DFT results

Crystal & Space group & Theory & Volume [A^3/atom] & observed \\
\hline
monoclinic C$_{6}$H$_{6}$AgLiN$_{4}$ & P2$_{1}$/c & r²SCAN+rVV10 & 12.3 & volume 14.04 Å³/atom (200 K, diffraction) \\
C10H8BiCl3N2 & P-1 & r²SCAN+rVV10 & 13.0 & volume 13.24 Å³/atom (100 K, diffraction) \\